Computed values

* LiNbO3-type TiMgO₃: SevenNet-0+D3(BJ) (machine-learned potential) ΔH_f -3.0 eV/atom; vs measured: TiMgO3 (R-3): formation enthalpy = -1570 kJ/mol (298 K, Kubaschewski's thermochemical tables)
* Ga₄PAs₂Sb (Pm): PBE+D3 ΔH_f -0.3 eV/atom
* Pb₂CdBa (Amm2): DFT-PBEsol ΔH_f -0.2 eV/atom
* Pt₂Ge (P6₃/mmc): DFT-PBE (remark: doubtful) ΔH_f -0.2 eV/atom
* Sn₅PbBa₄O₁₅ (P4/mmm): DFT-PBEsol (remark: doubtful: it includes the strain energy of another functional's geometry) ΔH_f -2.2 eV/atom
* NiPdSi₂ (Pmm2): DFT (LDA) (remark: doubtful: it includes the strain energy of another functional's geometry) ΔH_f -0.5 eV/atom
* Na3ScF2I4 (I4/mmm): DFT-r2SCAN ΔH_f -2.1 eV/atom
* PtVSe₄ (P3̄m1): PBE+D3(BJ) ΔH_f -0.5 eV/atom
* PdP₂ (C2/c): DFT-r2SCAN ΔH_f -0.5 eV/atom
* AuLi₂Sb (F4̄3m): DFT-r2SCAN ΔH_f -0.6 eV/atom
* InAu₃Sb (P2/m): DFT-PBE (remark: doubtful: it includes the strain energy of another functional's geometry) ΔH_f -0.1 eV/atom
* AlScBi₂O₆ (P4/mmm): DFT-r2SCAN ΔH_f -2.2 eV/atom
* B₂NAs (P6̄m2): r²SCAN+rVV10 ΔH_f 0.6 eV/atom
* Pd₂SrAs₂ (P4/nmm): DFT-r2SCAN (remark: doubtful: it includes the strain energy of another functional's geometry) ΔH_f -0.8 eV/atom
* MnNbBaP₂ (I4̄m2): DFT-PBEsol ΔH_f -0.8 eV/atom
* PtCr₂Se₂Te₄ (P3m1): DFT-r2SCAN (remark: doubtful: it includes the strain energy of another functional's geometry) ΔH_f -0.5 eV/atom
* CuNbO3 (R-3): PBE+D2 (remark: doubtful: it includes the strain energy of another functional's geometry) ΔH_f -1.9 eV/atom
* InCoAgPd (P3m1): PET-OMat-S (machine-learned potential) ΔH_f 0.2 eV/atom
* PtRhCu₂ (P3m1): MACE-MPA-0 (machine-learned potential) ΔH_f 0.0 eV/atom
* MoRe3 (P63/mmc): DFT (LDA) (remark: doubtful: it includes the strain energy of another functional's geometry) ΔH_f 0.1 eV/atom
* AgK₂I₃ (P3̄m1): DFT (LDA) (remark: doubtful: it includes the strain energy of another functional's geometry) ΔH_f -1.2 eV/atom
* ReSSe (P63mc): PBE+D3(BJ) ΔH_f -0.3 eV/atom
* SnGeSe₂ (Pmc2₁): DFT (LDA) ΔH_f -0.3 eV/atom
* Hf₅Ti₃C₄ (P3m1): DFT-PBEsol (remark: doubtful: it includes the strain energy of another functional's geometry) ΔH_f -0.6 eV/atom
* Bi₅AsSe₃Te₃ (P3m1): PET-OMat-S (machine-learned potential) (remark: doubtful: it includes the strain energy of another functional's geometry) ΔH_f -0.2 eV/atom
* MoWS₂Se₂ (P6̄m2): PBE+D3(BJ) ΔH_f -0.8 eV/atom
* GaIn₃As₄ (R3m): DFT-PBEsol ΔH_f -0.2 eV/atom
* As₂Sb₂SeTe₅ (Cm): PBE+D3(BJ) ΔH_f 0.0 eV/atom
* AlGa₂SbAs₂ (P3m1): DFT-r2SCAN ΔH_f -0.4 eV/atom
* Pt₃NiSi₄ (I4mm): DFT-PBEsol (remark: doubtful: it includes the strain energy of another functional's geometry) ΔH_f -0.6 eV/atom
* Cr₄SeTe₃ (P4mm): rev-vdW-DF2 (remark: not the ground state; doubtful: it includes the strain energy of another functional's geometry) ΔH_f 0.0 eV/atom
* Co₂RhIr (R3̄m): DFT-PBEsol ΔH_f 0.1 eV/atom